According to PET-OMat-S (machine-learned potential), In4Ga3P3As4 in R3m (+3% uniaxial strain along [0001]) has an average volume per atom of 26.3 Å³ per atom.
According to rMS-RPBEl, B1 HfC has an average volume per atom of 12.5 Å³ per atom.
According to GGA-PBEsol, trirutile MgBi<sub>2</sub>O<sub>6</sub> has a calculated band gap of 0.00 eV. As measured, it has a band gap of 1.8 eV (powder, optical band gap).
According to GGA-PBEsol, RbBTiO<sub>4</sub> in F-43m, #216 has a Debye temperature from elastic constants of 516.4 K.
At the r2SCAN+rVV10 level, MnCo2Ga3 in P4/mmm shows an average volume per atom of 12.2 Å³ per atom.
At the HSE level, ZrRuAg2 in P4/mmm (remark: doubtful: it includes the strain energy of another functional's geometry) shows a formation energy of -0.14 eV per atom.
According to GGA-PBEsol, TiCoNiAl<sub>3</sub> in I4/mmm, #139 has a formation energy of -0.55 eV per atom.
At the r2SCAN+SOC level, SrPtZn2Ga in Imm2 shows a DOS near E<sub>F</sub> (about ±0.2 eV) of 0.424 states/eV per atom.